PET-OMat-S (machine-learned potential) run on cubic CoPtNi6 (Fm-3m) finished: bulk elastic modulus = 199 GPa
DFT (PBE) run on cubic TaNbW2 (F-43m), at 6 GPa (remark: without LO-TO splitting) finished: top zone-centre optical mode = 240 cm-1
DFT (r2SCAN) run on Cu3Se2 (P-421m), +1% biaxial strain in the (001) plane finished: cell volume per atom = 17 Å3/atom; vs observed: unstrained Cu3Se2 (P-421m): volume = 17.56 Å³/atom (diffraction)
PET-OMat-S (machine-learned potential) run on B5Sb3As2 (Imm2) finished: cell volume per atom = 17 Å3/atom